Calculated properties

Calculations on Rb9Ni8O17 (Imm2, orthorhombic) (compare: mixture) with RPBE yield a RPBE equilibrium volume of 22.61 A^3/atom, a RPBE enthalpy of formation ΔH_f at 0 K of -1.024 eV/atom and a RPBE max. site moment of 0.74 μ_B. With RPBE, we obtain for platinic oxide (PtO2) (R-3m, rhombohedral) (compare: structure) a RPBE equilibrium volume of 16.46 A^3/atom and a RPBE enthalpy of formation ΔH_f at 0 K of -0.368 eV/atom. When PtO2 (phase not stated) is measured, the formation enthalpy is -133.98 kJ/mol (298 K). Calculations on NaVWO6 (P3, trigonal) (compare: mixture) with RPBE yield a RPBE equilibrium volume of 13.96 A^3/atom and a RPBE enthalpy of formation ΔH_f at 0 K of -2.089 eV/atom. Calculations on Na4SrSI4 (Pmmn, orthorhombic) (compare: mixture) with RPBE yield a RPBE equilibrium volume of 35.51 A^3/atom and a RPBE enthalpy of formation ΔH_f at 0 K of -1.395 eV/atom. With RPBE, we obtain for CaSm4Ni2B6 (R-3m) (compare: mixture) (remark: 4f levels left out) a RPBE equilibrium volume of 16.72 A^3/atom and a RPBE enthalpy of formation ΔH_f at 0 K of -0.395 eV/atom. With RPBE, we obtain for Li4SbS2Br3 (P2_1/m, monoclinic) (compare: mixture) a RPBE equilibrium volume of 32.60 A^3/atom and a RPBE enthalpy of formation ΔH_f at 0 K of -1.151 eV/atom. With RPBE, we obtain for Sr2LuSbO6 (Fm-3m, cubic) (compare: structure) a RPBE equilibrium volume of 14.78 A^3/atom and a RPBE enthalpy of formation ΔH_f at 0 K of -2.431 eV/atom. Calculations on Al3B2P3O12(PO4)2 (I-4) (compare: mixture) with RPBE yield a RPBE equilibrium volume of 13.83 A^3/atom and a RPBE enthalpy of formation ΔH_f at 0 K of -2.321 eV/atom. Calculations on CaIr4Zn2Ge2 (I4/mmm, tetragonal) (compare: mixture) with RPBE yield a RPBE equilibrium volume of 16.72 A^3/atom and a RPBE enthalpy of formation ΔH_f at 0 K of -0.384 eV/atom. With RPBE, we obtain for B20 rhodium monosilicide (P2_13, cubic) (compare: structure) a RPBE equilibrium volume of 13.32 A^3/atom and a RPBE enthalpy of formation ΔH_f at 0 K of -0.761 eV/atom. Measurements on RhSi (P213) find a formation enthalpy of -122.17 kJ/mol. Measurements on RhSi (P21/c) find a volume of 13.04 Å³/atom (diffraction). With RPBE, we obtain for ZrCuSiP (P4/nmm, tetragonal) (compare: mixture) a RPBE equilibrium volume of 15.64 A^3/atom and a RPBE enthalpy of formation ΔH_f at 0 K of -0.700 eV/atom. Calculations on Nb3CN2 (P6_3/mcm, hexagonal) (compare: mixture) with RPBE yield a RPBE equilibrium volume of 11.02 A^3/atom and a RPBE enthalpy of formation ΔH_f at 0 K of -0.785 eV/atom. Calculations on HoNiSb2 (P4/nmm, tetragonal) (compare: mixture) with RPBE (remark: 4f levels left out) yield a RPBE equilibrium volume of 22.82 A^3/atom and a RPBE enthalpy of formation ΔH_f at 0 K of -0.643 eV/atom. With RPBE, we obtain for Ra2SrMoO6 (I4/m, tetragonal) (compare: mixture) a RPBE equilibrium volume of 17.17 A^3/atom and a RPBE enthalpy of formation ΔH_f at 0 K of -2.387 eV/atom. With RPBE, we obtain for Li2Mg5Ni3O10 (P-1, triclinic) (compare: mixture) a RPBE equilibrium volume of 9.53 A^3/atom, a RPBE enthalpy of formation ΔH_f at 0 K of -1.745 eV/atom and a RPBE max. site moment of 1.08 μ_B. Calculations on CsMnTe2 (I-4m2, tetragonal) (compare: mixture) with RPBE yield a RPBE equilibrium volume of 40.87 A^3/atom, a RPBE enthalpy of formation ΔH_f at 0 K of -0.518 eV/atom and a RPBE max. site moment of 3.99 μ_B. Calculations on RbLuHfO4 (Pmc2_1, orthorhombic) (compare: mixture) with RPBE yield a RPBE equilibrium volume of 15.19 A^3/atom and a RPBE enthalpy of formation ΔH_f at 0 K of -2.838 eV/atom. Calculations on Pt2GaI7 (I41) (compare: mixture) with RPBE yield a RPBE equilibrium volume of 47.74 A^3/atom and a RPBE enthalpy of formation ΔH_f at 0 K of -0.258 eV/atom. Calculations on δ-Ni3Sb (compare: mixture) with RPBE yield a RPBE equilibrium volume of 13.33 A^3/atom and a RPBE enthalpy of formation ΔH_f at 0 K of -0.117 eV/atom. When it is measured, the volume is 13.02 Å³/atom (diffraction) and the formation enthalpy is -75.3 kJ/mol (δ). Calculations on BaCo12B6 (R-3m, rhombohedral) (compare: mixture) with RPBE yield a RPBE equilibrium volume of 10.61 A^3/atom, a RPBE enthalpy of formation ΔH_f at 0 K of -0.209 eV/atom and a RPBE max. site moment of 1.02 μ_B. With RPBE, we obtain for Cs2CuVS4 (Fddd, orthorhombic) (compare: mixture) a RPBE equilibrium volume of 33.72 A^3/atom and a RPBE enthalpy of formation ΔH_f at 0 K of -1.049 eV/atom. With RPBE, we obtain for strontium diazide (Sr(N3)2) (Fddd, orthorhombic) (compare: mixture) a RPBE equilibrium volume of 16.71 A^3/atom and a RPBE enthalpy of formation ΔH_f at 0 K of -0.031 eV/atom. As measured, it has a formation enthalpy of 8.8 kJ/mol (298 K). Calculations on LuCuSe2 (P2_1/c, monoclinic) (compare: mixture) with RPBE yield a RPBE equilibrium volume of 21.51 A^3/atom and a RPBE enthalpy of formation ΔH_f at 0 K of -1.050 eV/atom. Calculations on lutetium orthoaluminate (LuAlO3) (R-3, rhombohedral) (compare: mixture) with RPBE yield a RPBE equilibrium volume of 11.88 A^3/atom and a RPBE enthalpy of formation ΔH_f at 0 K of -3.069 eV/atom.